First-principles data

Within HSE06 hybrid DFT, wurtzite indium(III) arsenide (biaxially strained by +2.4% in the (11$\bar{2}$0) plane) (remark: doubtful: the step to a band edge, which was taken from another method's bands, may not hold here) is found to have a calculated band-gap energy of 0.00 eV. In the lab, InAs (wurtzite, P63mc) shows a band gap of 0.44 eV (nanostructure, 300 K, polarized photocurrent spectroscopy).
Tl2PdFeF7 (Imma) was studied in PBE+U, where its lattice parameter along the a axis equals 7.998 Å, its b-axis lattice constant equals 11.08 Å and its unit-cell edge length c equals 8.460 Å.
CdHg5S6 (Pm) was studied in PET-OMat-S (machine-learned potential), where its E$_f$ equals -0.21 eV/atom.
monoclinic ordered In$_{0.4}$Al$_{0.6}$As (C2, No. 5) was studied in SevenNet-l3i5+D3(BJ) (machine-learned potential), where its E$_f$ equals -0.33 eV/atom.
Within PET-OMat-S (machine-learned potential), orthorhombic Mn$_3$Co$_3$Ge$_2$ (Amm2, No. 38) is found to have an E$_f$ of -0.08 eV/atom.
Nb₇WCN₅ (Amm2) was studied in GGA-PBE, where its mean density of states in a window of roughly ±0.4 eV centred on E$_F$ equals 0.420 states/eV per atom.
orthorhombic ordered Ba$_{0.5}$Ca$_{0.5}$ZrO$_3$ (Amm2, No. 38) was studied in GGA-PBE, where its electron effective mass equals 0.78 m₀.
rhombohedral CsTe$_2$S$_6$ (R$\bar{3}$m, No. 166) was studied in GGA-PBEsol, where its atomic volume equals 29.6 A^3/atom.
Within GGA-PBEsol, orthorhombic manganese(II) sulfide (Cmc2$_1$, No. 36) is found to have a lattice parameter along the a axis of 3.812 Å, a b-axis lattice constant of 6.411 Å, a unit-cell edge length c of 6.320 Å, a density of 3.741 g/cm3 and a mean nearest-neighbour distance of 2.314 Å. In the lab, MnS (cubic, Fm-3m) shows a density of 3.99 g/cm³ (theoretical density).
Within GGA-PBE, rhombohedral CrFeO$_3$ (R32, No. 155) (biaxially strained by +2.25% in the (11$\bar{2}$0) plane) is found to have an out-of-plane strain normal to (11$\bar{2}$0) of -1.997 %.
Within DFT-LDA, tetragonal Mg$_2$PdZn (P4/mmm, No. 123) ([001] axis strained uniaxially by +0.5%) (remark: doubtful) is found to have a ⟨v$_F$⟩ of 9.595 10⁵ m/s.
Within GGA-PBEsol, Ge3S2Se (Immm) is found to have a density of 5.035 g/cm3, a mean nearest-neighbour distance of 2.677 Å, a lattice parameter along the a axis of 3.827 Å, a b-axis lattice constant of 5.421 Å, a unit-cell edge length c of 11.48 Å and an average distance from the Ge site to its 6 nearest neighbors of 2.708 Å.
Within GGA-PBE, orthorhombic lead iron tantalate (Pmm2, No. 25) (pressurized to 1.5 GPa) is found to have a net magnetization of 0.42 Bohr magnetons per atom.
Within PBEsol+D3(BJ), orthorhombic ordered AlP$_{0.25}$As$_{0.75}$ (Pmm2, No. 25) (biaxially strained by +3% in the (001) plane) is found to have an electron effective mass of 0.34 m₀.
Within LAK, tetragonal RbHg$_4$As$_3$ (P4/mmm, No. 123) is found to have a mean density of states in a window of roughly ±0.2 eV centred on E$_F$ of 0.332 states/eV per atom.
Within PBE+D4, monoclinic Ga$_3$Al$_3$N$_5$P (Cm, No. 8) (+3% (001) biaxial strain, out-of-plane dimension fixed) (remark: doubtful) is found to have a mean density of states in a window of roughly ±0.4 eV centred on E$_F$ of 0.019 states/eV per atom.